First-principles data

[DFT-PBE] trigonal SnGe2SiO8 (P3) (remark: doubtful: it includes the strain energy of another functional's geometry): enthalpy of formation = -1.74 eV atom⁻¹
[rev-vdW-DF2] VFe2Co (P4/mmm), +1.5% uniaxial strain along [100] (remark: doubtful): magnetic moment per atom = 1.06 Bohr magnetons per atom
[PW91] AlBi2SbTe6, free-standing 2D crystal (remark: doubtful): IP = 4.93 eV
[DFT-r2SCAN] stannite Cu2CdSnSe4 (I-42m): frequency of the lowest Γ-point optical mode (negative values denote imaginary frequencies) = 47.89 cm-1
[DFT-PBEsol] anti-Ruddlesden–Popper Ca4As2O (I4/mmm), +2% uniaxial strain along [001], other dimensions held (remark: without LO-TO splitting): highest Γ-point phonon frequency = 426 cm-1
[DFT-PBE] cubic Al3BN4 (P-43m): low-frequency dielectric constant = 10.1
[PBE0] 2H-tungsten disulfide: computed electronic band gap = 2.24 eV; vs experimental value: band gap 1.4 eV (layered van der Waals crystal, 300 K, ionic liquid-gated ambipolar transistor transfer curves)
[PBE+U] triclinic VMn6HgO12 (P-1): largest atomic spin magnetic moment = 3.980 μ_B
[DFT-PBEsol] NaCu3S2 (C2/m) (remark: doubtful: the gap is so narrow that the bands may be inverted): conduction-band effective mass = 0.17 m0
[DFT-PBEsol] rutile cobalt fluoride, on the lattice of MnF2: GH = 23.28 GPa, polycrystalline Young's modulus (Hill) = 61.40 GPa, largest atomic spin magnetic moment = 2.549 μ_B, Poisson's ratio (Voigt–Reuss–Hill average) = 0.319, longitudinal wave velocity of the polycrystalline aggregate = 4.579 km/s; vs experimental value: unstrained CoF2 (rutile, P42/mnm): shear modulus 37.71 GPa (298 K, Hill average from single-crystal elastic constants, ultrasonic pulse), ordered moment 2.57 μB (powder, for Co, neutron diffraction), Poisson's ratio 0.347 (298 K, Hill average from single-crystal elastic constants, ultrasonic pulse), longitudinal speed of sound 5.438 km/s (298 K, isotropic Hill average from single-crystal elastic constants, resonance)
[MACE-MPA-0 (machine-learned potential)] LaIr3 (R-3m), +2% uniaxial strain along [1-100]: average volume per atom = 19.0 Å3/atom
[DFT-PBEsol] cubic magnesium orthogermanate (Mg2GeO4) (Fd-3m) (remark: without LO-TO splitting): highest Γ-point phonon frequency = 744 cm-1; vs experimental value: highest zone-centre phonon 777 cm⁻¹ (powder, Raman)
[PET-OMat-S+D3(BJ) (machine-learned potential)] In4PAs2Sb (Amm2): average volume per atom = 29.4 Å3/atom
[DFT-PBEsol] rock-salt PbSe (Fm-3m), +1.6% uniaxial strain along [110]: frequency of the lowest Γ-point optical mode (negative values denote imaginary frequencies) = 39.44 cm-1
[GW (G0W0@PBE)] fluorite-type barium chloride, -0.75% uniaxial strain along [001]: computed Eg^dir = 7.793 eV
[DFT-PBE] wurtzite aluminum antimonide (P63mc), +2.4% biaxial strain in the (0001) plane, other dimensions held: ⟨dNN⟩ = 2.729 angstrom, shortest center-to-vertex distance in the Sb coordination polyhedron = 2.729 angstrom, distance from antimony to the furthest atom in its first coordination sphere = 2.745 angstrom
[SevenNet-l3i5 (machine-learned potential)] orthorhombic InAlSc3YAs6 (Pmm2): GH = 29.46 GPa, polycrystalline Young's modulus (Hill) = 78.17 GPa
[DFT-PBE] rhombohedral FeRuBi2O6 (R3), -4.5% biaxial strain in the (0001) plane: average volume per atom = 12.6 Å3/atom
[DFT-r2SCAN] tetragonal VTiO4 (I-4m2), +6.75% shear strain between [110] and [001]: density of electronic states g(E) within roughly 0.2 eV on either side of the Fermi level = 0.175 states/eV per atom, spin polarization P close to the Fermi level = 99.94 %, largest atomic spin magnetic moment = 1.001 μ_B
[DFT-PBEsol] rhombohedral Ni2NF (R3m): average volume per atom = 11.0 Å3/atom
[PBE+D3] rhombohedral Sb2SSeTe (R3m), +0.75% biaxial strain in the (0001) plane: average volume per atom = 28.3 Å3/atom
[HSE06@PBE] SnS2, sheet: computed Eg^dir = 2.620 eV
[r²SCAN+D3(BJ)] SnF4 (I4/mmm), +1.6% biaxial strain in the (001) plane (remark: doubtful): c lattice constant = 7.691 angstrom, shortest center-to-vertex distance in the F coordination polyhedron = 1.895 angstrom, relative change in the (001) interplanar spacing = -0.137 %; vs experimental value: unstrained SnF4 (I4/mmm): c = 7.924 Å (powder, Guinier-de Wolff X-ray diffraction)
[DFT-r2SCAN] hexagonal Cd2Th (P6/mmm): frequency of the lowest Γ-point optical mode (negative values denote imaginary frequencies) = 66.55 cm-1